Q: What does WC give for KIF2 (space group P63/mmc) (+1.5% biaxial strain in the (10-10) plane)?
A: The calculated energy band gap is 1.4 eV.

Q: What does rVV10 give for PtSnSeS2 (space group C2/m) (-1.5% biaxial strain in the (010) plane)?
A: The calculated energy band gap is 0.8 eV.

Q: What does r2SCAN+D4 give for monoclinic AuNO2F6 (space group #10)?
A: The calculated energy band gap is 2.4 eV.

Task: estimate the DFT-r2SCAN result for ScInAl2N4 (space group P2/m).
Answer: calculated energy band gap 2.3 eV

Task: estimate the DFT-HSE06 result for tetragonal Pt2CuGa (space group #123) (at the lattice parameters of Pt2CuAl).
Answer: calculated energy band gap 0.0 eV

Q: What does evGW0@PBEsol give for monoclinic BaNb2O6 (space group #12) (uniaxially strained by -1.6% along [001])?
A: The calculated energy band gap is 5.8 eV.
As measured, unstrained BaNb2O6 (C2221) has a band gap of 3.77 eV (powder, diffuse reflectance).

Q: What does HSE06+D3(BJ) give for 4H-SnS2 (space group P63mc) (-2.4% uniaxial strain along [11-20])?
A: The calculated energy band gap is 2.0 eV.
In experiments on unstrained SnS2 (4-layer polytype, P63mc), the band gap is 2.22 eV (optical absorption).

Task: estimate the DFT-HSE06 result for defect chalcopyrite CdAl2S4 (space group I-4).
Answer: calculated energy band gap 3.9 eV
Experimentally, it has a band gap of 3.94 eV (single crystal, 85 K, transmittance and reflectance).

Task: estimate the DFT-r2SCAN result for Ba2CoAgC (space group P4/mmm) (at 6 GPa).
Answer: calculated energy band gap 0.0 eV

Task: estimate the TM result for WMoIrRh (space group Pmmm).
Answer: calculated energy band gap 0.0 eV

Task: estimate the DD-r2SCANH result for monoclinic Mg2BrI3 (space group #6).
Answer: calculated energy band gap 5.8 eV

Task: estimate the DFT-HSE06 result for 2H-SiC (+1.5% biaxial (11-20) strain at constant perpendicular cell length).
Answer: calculated energy band gap 3.1 eV
As measured, unstrained SiC (2H, P63mc) has a band gap of 3.2 eV.

Q: What does HISS give for tetragonal VMoO5 (space group #85)?
A: The calculated energy band gap is 3.6 eV.
In experiments on it, the optical gap is 0.9 eV (direct allowed extrapolation, lower of two edges, photoacoustic spectroscopy).

Task: estimate the LAK result for CsK2Au3Bi2 (space group R-3m) (on the lattice of CsRb2Au3Bi2).
Answer: calculated energy band gap 1.2 eV

Q: What does rVV10 give for cubic Sn6SiS8 (space group #216)?
A: The calculated energy band gap is 1.6 eV.

Task: estimate the sX-LDA result for InGa5P5Sb (space group P3m1) (-1.2% biaxial strain in the (0001) plane).
Answer: calculated energy band gap 0.3 eV

Task: estimate the DFT-r2SCAN result for orthorhombic Cd5Se3Te2 (space group #44) (+0.8% equibiaxial strain in (010)).
Answer: calculated energy band gap 0.9 eV
Experimentally, CdSe0.6Te0.4 (hexagonal, P63mc) has a band gap of 1.55 eV (film, optical absorption).

Task: estimate the DFT (LDA) result for rhombohedral CaLuSe2 (space group #166).
Answer: calculated energy band gap 0.0 eV

Q: What does LDA (VWN) give for rhombohedral TaNbCo3Cu (space group #160) (-1.5% equibiaxial strain in (0001))?
A: The calculated energy band gap is 0.0 eV.

Q: What does DFT-HSE06 give for rhombohedral ScZnAlO4 (space group #160)?
A: The calculated energy band gap is 5.1 eV.

Q: What does MS-B86bl give for CaPbHfZrO6 (space group Cm)?
A: The calculated energy band gap is 3.5 eV.

Task: estimate the DFT-HSE06 result for Ca2ScO3Cl (space group P4/nmm) (on the lattice of Sr2ScO3Cl).
Answer: calculated energy band gap 5.3 eV

Q: What does B3LYP give for monoclinic TiSi3O8 (space group #12)?
A: The calculated energy band gap is 3.8 eV.

Q: What does DFT-HSE06 give for trigonal MgZn2N2 (space group #164)?
A: The calculated energy band gap is 1.5 eV.

Q: What does DFT-HSE06 give for trigonal CsLiZnO2 (space group #156)?
A: The calculated energy band gap is 3.5 eV.

Q: What does vdW-DF2 give for NbF4 (space group I4/mmm) (+2% uniaxial strain along [100], other dimensions held)?
A: The calculated energy band gap is 0.0 eV.

Task: estimate the DFT-HSE06 result for GaB3As3Sb (space group P3m1).
Answer: calculated energy band gap 0.6 eV

Task: estimate the DFT-HSE06 result for tetragonal Pt2Pd3 (space group #139) (+0.5% equibiaxial strain in (110)).
Answer: calculated energy band gap 0.0 eV

Task: estimate the DD-RSH-CAM result for rhombohedral MgSnGe2O6 (space group #146).
Answer: calculated energy band gap 5.4 eV

Task: estimate the DFT (LDA) result for tetragonal La3AuCu2 (space group #123) (at the lattice parameters of La3AuZn2).
Answer: calculated energy band gap 0.0 eV

Task: estimate the OFR2 result for hexagonal AgAlO2 (space group #194) (+2% biaxial (0001) strain at constant perpendicular cell length).
Answer: calculated energy band gap 1.6 eV
In the lab, unstrained AgAlO2 (Pna21) shows a band gap of 2.83 eV.

Task: estimate the HLE17 result for tetragonal Pb2AlTaO6 (space group #123).
Answer: calculated energy band gap 1.6 eV